{"formula": "erbium dichloride", "sg": "R3m", "case": "(0001) face", "xc": "r2SCAN+D4", "specific surface energy [J/m^2]": 0.1}
{"formula": "Cd2C2O3SI4", "sg": "P1", "xc": "DFT (r2SCAN)", "G [GPa]": 3, "elastic modulus [GPa]": 8}
{"formula": "ordered Na1.5Li1.5Sb", "sg": "P3m1", "case": "(0001) face", "xc": "r2SCAN+rVV10", "specific surface energy [J/m^2]": 0.3}
{"formula": "CaY5Al3", "sg": "Pnma", "xc": "DFT (r2SCAN)", "volume per atom [A^3/atom]": 27}
{"formula": "LiBaMgAlGeN4", "sg": "I-4", "xc": "DD-r2SCANH with spin-orbit coupling", "DD-r²SCANH direct–fundamental gap difference E_g,dir − E_g [eV]": 0.14}
{"formula": "La2Zr3N6", "sg": "C2/m", "xc": "DFT (r2SCAN)", "volumetric mass density [g/cm3]": 6.23, "energy relative to the most stable decomposition products [meV/atom]": 74, "energy of cohesion [eV atom⁻¹]": 6.56}
{"formula": "Sr2PbBi2Si3O12", "sg": "P-1", "xc": "DFT (r2SCAN)", "net magnetic moment μ [Bohr magnetons per atom]": 0.0}
{"formula": "Al3VO6", "sg": "R3", "case": "(0001) face", "xc": "DFT (r2SCAN)", "specific surface energy [J/m^2]": 1.7}
{"formula": "NiPd3Si4", "sg": "P21/m", "xc": "DFT (r2SCAN)", "G [GPa]": 70, "elastic modulus [GPa]": 185}
{"formula": "LiLuMgN2", "sg": "P3m1", "xc": "DFT (r2SCAN)", "volumetric mass density [g/cm3]": 6.80, "energy relative to the most stable decomposition products [meV/atom]": 40, "energy of cohesion [eV atom⁻¹]": 4.69}
{"formula": "BaCaLa6Sc4Mg4Ge8H6", "sg": "P4mm", "xc": "DFT (r2SCAN)", "volumetric mass density [g/cm3]": 4.95, "energy relative to the most stable decomposition products [meV/atom]": 41, "energy of cohesion [eV atom⁻¹]": 3.96, "electronic density of states at the Fermi level N(E_F) [per eV per atom]": 0.15}
{"formula": "Hf4TlGaPbN2", "sg": "Pmn21", "xc": "DFT (r2SCAN)", "G [GPa]": 71, "elastic modulus [GPa]": 176}
{"formula": "Al8Cr7Se20", "sg": "R3m", "xc": "r2SCAN+rVV10", "volume per atom [A^3/atom]": 23}
{"formula": "K2Y2PtTiO8", "sg": "P21", "xc": "DFT-PBEsol", "bulk modulus [GPa]": 102}
{"formula": "RbCuSe", "sg": "Pnma", "xc": "DFT-PBEsol", "E_form [eV atom⁻¹]": -0.6}
{"formula": "tricalcium tungstate", "sg": "R3", "xc": "DFT (r2SCAN)", "volume per atom [A^3/atom]": 13, "experiment": "Ca3WO6 (P21/c): volume = 12.91 Å³/atom (diffraction)"}
{"formula": "NdRhO3", "sg": "Cmcm", "case": "(130) face", "xc": "HSE06, as a correction to r2SCAN", "remark": "4f levels left out", "ionization potential from the HSE06 hybrid functional [eV]": 4.04, "depth of the HSE06 conduction band minimum below the vacuum level [eV]": 1.39}
{"formula": "TiVB3", "sg": "Cmcm", "xc": "DFT-PBEsol", "E_form [eV atom⁻¹]": -1.0}
{"formula": "CaNiAs", "sg": "I41md", "xc": "r2SCAN+rVV10", "net magnetic moment μ [Bohr magnetons per atom]": 0.0}
{"formula": "Mo3Pd25In4", "sg": "Pm-3m", "case": "C_i", "xc": "DFT (r2SCAN)", "binding energy for single-C insertion [eV]": -1.25, "partial atomic volume of a single added C atom [Å3]": 9.9, "total magnetic moment of the cell with one extra C atom relative to the pristine cell [μ_B]": 2.03}
{"formula": "V2SiO4", "sg": "Pnma", "xc": "r2SCAN+U", "remark": "the magnetic order is undecided", "net magnetic moment μ [Bohr magnetons per atom]": 0.0}
{"formula": "Y5GaTe4", "sg": "I4/m", "case": "(001) surface", "xc": "RPBE", "E_ads(N) from RPBE [eV]": -0.67}
{"formula": "Ti7MoN8", "sg": "Fm-3m", "case": "(100) face", "xc": "BEEF-vdW, on RPBE's structures", "Cl adsorption energy (BEEF-vdW) [eV]": -1.64}
{"formula": "AgHgVO4", "sg": "P21/c", "case": "(101) surface", "xc": "DFT (r2SCAN)", "specific surface energy [J/m^2]": 0.3}